Calculated properties

Compound	Symmetry	System	expt.	Method	Remark	Result
tetragonal Cu2 O2 Sr1	I4$_1$/amd	-	-	rVV10	-	mean atomic volume 15.2 A^3/atom
vaesite (NiS$_2$)	-	using the r²SCAN-relaxed structure	-	LC-ωPBE	-	calculated minimum direct band gap 7.24 eV
antifluorite Na$_2$S	Fm$\bar{3}$m	-	formation enthalpy -365 kJ/mol, or -1.26 eV/atom (298 K, thermochemical tables)	LDA	-	ΔE$_f$ -1.12 eV per atom
monoclinic As1 K3 Nb2 Se11	Cc	-	volume 27.76 Å³/atom (diffraction)	rev-vdW-DF2	-	mean atomic volume 27.5 A^3/atom
willemite (Zn$_2$SiO$_4$)	-	-	formation enthalpy -1636.7 kJ/mol (298 K)	PET-MAD (a learned potential that was trained on r²SCAN), at its own relaxed structure and not DFT's	-	ΔE$_f$ -2.28 eV per atom
NaGe3P3	Pmc21	-	optical gap 2.06 eV (at an unstated temperature, by diffuse reflectance)	HSE	-	calculated E$_{gap}$ 1.84 eV
orthorhombic Cs1 Ge1 Se4 Sm1	P2$_1$2$_1$2$_1$	-	volume 31.04 Å³/atom (298 K, diffraction)	r²SCANh	-	mean atomic volume 32.1 A^3/atom
triclinic B10 Ba2 O17	P$\bar{1}$	using the r²SCAN-relaxed structure	-	HSE06 with spin-orbit coupling	-	calculated E$_{gap}$ 7.63 eV
tetragonal B1 Co2	I4/mcm	-	saturation moment per atom 0.507 μB (Al2Cu type, bulk magnetic measurements)	BLYP	-	net spin moment 0.71 μB/atom
monoclinic NdPO$_4$	-	-	formation enthalpy -1965 kJ/mol (monazite, powder, 298.15 K, high temperature drop solution calorimetry)	RPBE	-	ΔE$_f$ -2.78 eV per atom
Ti4O7	P-1	-	formation enthalpy -3.1937 eV/atom (298 K)	SCAN	-	ΔE$_f$ -3.31 eV per atom
NaNO2	Imm2	-	-	HSE	-	isotropic shear modulus 12.7 GPa; orientation-averaged Young's modulus 32.8 GPa; polycrystalline Poisson's ratio ν 0.293; stiffness matrix element C11 32.0 GPa; stiffness matrix element C12 18.1 GPa; stiffness matrix element C13 12.3 GPa
kagome CsTi$_3$Bi$_5$	-	-	-	optB86b-vdW	-	bulk modulus B$_0$ 31 GPa
trigonal Bi2 O6 Sr1	P$\bar{3}$1m	using the r²SCAN-relaxed structure	optical gap 1.93 eV (diffuse reflectance)	G₀W₀@r²SCAN	-	calculated E$_{gap}$ 3.14 eV
calcite-type FeCO$_3$	-	-	shear modulus 51 GPa (siderite, isotropic polycrystalline average), Poisson's ratio 0.32 (siderite, isotropic polycrystalline average), C11 229 GPa (by Brillouin spectroscopy), C12 112 GPa (by Brillouin spectroscopy), C13 75 GPa (by Brillouin spectroscopy); FeCO3 (siderite, R-3c): Young's modulus 125 GPa (film, 298 K, average, polycrystalline corrosion scale grown on carbon steel, Vickers micro-indentation)	HSE06+D3	D3 may have made this false	isotropic shear modulus 47.8 GPa; orientation-averaged Young's modulus 127 GPa; polycrystalline Poisson's ratio ν 0.333; stiffness matrix element C11 235 GPa; stiffness matrix element C12 124 GPa; stiffness matrix element C13 83.2 GPa
monoclinic Cu1 Nb3 O8	P2$_1$/c	-	smallest direct gap 1.45 eV (powder, optical absorption edge)	B3LYP	-	calculated minimum direct band gap 2.52 eV
orthorhombic Se5 Th2	Pbcn	using the r²SCAN-relaxed structure	-	LC-ωPBE	-	calculated E$_{gap}$ 5.27 eV
rock-salt RbI	Fm$\bar{3}$m	-	C44 2.79 GPa (cubic, single crystal, 260 K)	r²SCANh	-	stiffness matrix element C33 27.3 GPa; stiffness matrix element C44 3.0 GPa; stiffness matrix element C66 3.0 GPa
cubic Cr3 Si1	Pm$\bar{3}$n	-	a = 4.555 Å (A15)	RPBE	-	a 4.541 Å
InSb-I	-	-	longitudinal speed of sound 3.66 km/s (298 K), transverse speed of sound 1.91 km/s (293 K), Debye temperature 202 K	r²SCAN	-	longitudinal wave velocity v$_l$ 3.63 km s⁻¹; S-wave velocity V$_S$ 2.01 km s⁻¹; Debye temperature T$_D$ 202 K
nickelphosphide (Ni$_3$P)	-	-	a = 8.92, c = 4.39 Å (Cr3P type)	GGA-PBE	-	a 8.961 Å; length of lattice vector c 4.384 Å
YAB (YAl$_3$(BO$_3$)$_4$)	R32	-	-	BEEF-vdW	-	bulk modulus B$_0$ 184 GPa
monoclinic I6 Pb5 S2	C2/m	-	volume 35.26 Å³/atom (diffraction)	PBE+D3	-	mean atomic volume 35.3 A^3/atom
tetragonal O4 P1 Yb1	I4$_1$/amd	-	-	revPBE+D3	the same as without the splitting, since it is a metal in revPBE+D3	highest vibrational frequency at Γ including longitudinal-transverse optical splitting 1019 cm^-1